Calculated properties

HSE predicts that InGaAl2N4 (No. 156) has a calculated energy band gap of 2.6 eV.
GGA-PBE gives WMoO4 (No. 65) (uniaxial [010] strain of +0.75%) a unit-cell edge length a of 7.013 Å, a b-axis length of 7.097 Å, a lattice constant c of 2.712 Å, a D_calc of 8.458 g cm⁻³, an average distance from each atom to its closest neighbor of 1.987 Å and a shortest bond length from W to its first coordination sphere of 1.958 Å.
LDA gives a freestanding sheet of TaTe2 (+1.5% in-plane biaxial strain) (remark: without LO-TO splitting) a highest-frequency Γ mode without LO–TO splitting of 206 cm-1.
PW91+U gives baddeleyite-type TiO2 (No. 14) (remark: doubtful) an electron effective mass m* of 2.62 m_0. As measured, TiO2 (anatase, I41/amd) has an electron mass of 1 m_e (approximate).
PET-OMAD-S (machine-learned potential) gives CrN (No. 187) ((11-20)-plane biaxial strain: -2.4%) an atomic volume of 8 Å³/atom. When unstrained CrN (Fm-3m) is measured, the volume is 8.92 Å³/atom (diffraction).
GGA-PBE predicts that Sr2CuO3 (No. 71) ((001)-plane biaxial strain: -2.4%) has a unit-cell edge length a of 3.467 Å, a b-axis length of 3.882 Å, a lattice constant c of 12.91 Å, a D_calc of 5.481 g cm⁻³, an average distance from each atom to its closest neighbor of 2.166 Å and a shortest bond length from Cu to its first coordination sphere of 1.941 Å. In the lab, Sr2CuO3 (orthorhombic, linear Cu-O chains, Immm) shows a = 12.709, b = 3.914, c = 3.499 Å (powder X-ray diffraction, on the paper's own axes).
GLLB-SC predicts that HfTiO4 (Pmc21) has a calculated energy band gap of 5.1 eV. In experiments on HfTiO4 (orthorhombic, Pbcn), the optical gap is 3.42 eV (nanostructure, nanocrystalline sputtered film, allowed indirect transition, optical transmission).
GGA-PBEsol gives Sc4GaN5 (No. 87) an E_form of -1.7 eV per atom.
GGA-PBEsol gives MgZnGe2O6 (C2/c) (remark: doubtful) a reciprocal of the direction-averaged inverse hole effective mass of 2.331 m_0.
rev-vdW-DF2 predicts that Ge2Ga2S5 (No. 164) has a unit-cell edge length a of 3.657 Å, a lattice constant c of 15.01 Å, a D_calc of 4.253 g cm⁻³ and an average distance from each atom to its closest neighbor of 2.524 Å.
PET-OMAD-S (machine-learned potential) gives Sn3Pb3Si2 (No. 156) an atomic volume of 33 Å³/atom.
GGA-PBEsol gives GaAl7As8 (No. 12) (uniaxial [100] strain of -0.75%) a calculated energy band gap of 0.0 eV.